First-principles data

Formula & Space group & Case & Theory & Remark & Result & experimental value \\
\hline
Mn$_{3}$Ru$_{3}$SiAs$_{2}$ & P$\bar{6}$2m & - & r²SCAN & - & density 8.34 g/cm3; E$_{coh}$ 4.85 eV per atom; DOS(E$_{F}$) 0.08 per eV per atom & - \\
Sr$_{3}$CaO$_{4}$ & Pm$\bar{3}$m & - & r2SCAN+rVV10 & - & calculated energy gap 3.77 eV & - \\
TiVN$_{2}$ & R$\bar{3}$m & no spin & PBE & - & compression modulus 296 GPa & - \\
Mn$_{3}$CoSb$_{2}$ & R3m & - & r²SCAN & - & net spin moment 1.02 μB/atom & - \\
Pa$_{2}$Ru$_{2}$Sn & P4/mbm & compare: mixture & LDA against the same mixture & - & ΔE$_{LDA}$ vs. competing-phase mixture -33 meV/atom & - \\
NaAu$_{2}$Sn & P6$_{3}$/mmc & - & r²SCAN & - & heat of formation -0.26 eV per atom & - \\
RbHgFeF$_{6}$ & F$\bar{4}$3m & - & r2SCAN+U & - & heat of formation -2.39 eV per atom & - \\
rhombohedral lanthanum iron oxide & R$\bar{3}$c & - & r2SCAN+rVV10 & - & net spin moment 0.00 μB/atom & LaFeO3 (orthorhombic perovskite, Pnma): saturation moment per atom 0.0088 μB (single crystal, in a saturating field, weak ferromagnetic moment of canted antiferromagnet) \\
MnCrO$_{4}$ (manganese(II) chromate) & Cmmm & - & PBE & - & shear modulus 113 GPa; E 290 GPa & - \\
Na$_{2}$MnCl$_{4}$ & Fd$\bar{3}$m & - & PBE & - & heat of formation -1.53 eV per atom & - \\
NaTl$_{2}$LuF$_{6}$ & Fm$\bar{3}$m & - & r²SCAN & - & net spin moment 0.00 μB/atom & - \\
CsFe$_{3}$O$_{6}$ & P312 & - & r2SCAN+U & - & heat of formation -1.48 eV per atom & - \\
Cs2CrBr4 & Cmce & - & r2SCAN+U+rVV10 & - & density 4.19 g/cm3; signed distance to the hull of all other phases (positive above) -1 meV/atom & - \\
Ba$_{4}$Co$_{2}$Sc$_{2}$O$_{11}$ & Cm & pH: 7 & a Pourbaix diagram (r2SCAN+U, with tabulated energies of ions and oxides) & - & ΔG$_{pbx}$ (pH 7, 1.23 V) 0.37 eV per atom; proportion of atoms other than O and H forming aqueous or gaseous species at 1.23 V and pH 7 50 %; Pilling–Bedworth ratio for the O-containing solids formed at pH 7 and 1.23 V 0.4 & - \\
Cs$_{2}$IrBr$_{6}$ & Fm$\bar{3}$m & - & r2SCAN+rVV10 & - & density 5.34 g/cm3; signed distance to the hull of all other phases (positive above) -36 meV/atom; E$_{coh}$ 3.17 eV per atom; DOS(E$_{F}$) 0.80 per eV per atom & - \\
cubic tin(IV) oxide & Pa$\bar{3}$ & - & PBE & - & compression modulus 191 GPa & bulk modulus 252 GPa (powder, multi-anvil X-ray diffraction) \\
KSmO2 & R-3m & - & HSE06 & 4f levels left out & calculated smallest valence-to-conduction band separation at the same k-point 5.38 eV & - \\
Al$_{2}$Ti$_{2}$O$_{7}$ & Cm & - & r²SCAN & - & mean atomic volume 10.5 A^3/atom & - \\
TlTaSe$_{2}$ & P$\bar{6}$m2 & - & r2SCAN+rVV10 & - & density 9.20 g/cm3; signed distance to the hull of all other phases (positive above) 33 meV/atom; E$_{coh}$ 4.78 eV per atom; DOS(E$_{F}$) 0.45 per eV per atom & - \\
NiReO4 & Cmmm & - & PBE & - & mean atomic volume 10.5 A^3/atom & - \\
Li$_{2}$Co$_{3}$ & P4/nmm & - & PBEsol & the magnetic order is undecided & highest magnetic moment on any atom 1.70 μB; magnetisation μ$_{0M}$ 0.00 T; abs((N_↑ − N_↓)/(N_↑ + N_↓)) at E$_{F}$ 0.0 %; energetic preference for ferromagnetism over the lowest-lying alternative ordering 0.0 meV per magnetic atom & - \\
Sc$_{2}$AlGe$_{2}$ & P4/mbm & - & r²SCAN & - & net spin moment 0.00 μB/atom & - \\
YCoPH & P4/nmm & - & r²SCAN & - & heat of formation -1.02 eV per atom & - \\
BaRh$_{2}$GeAs & I4mm & - & r²SCAN & - & heat of formation -0.89 eV per atom & - \\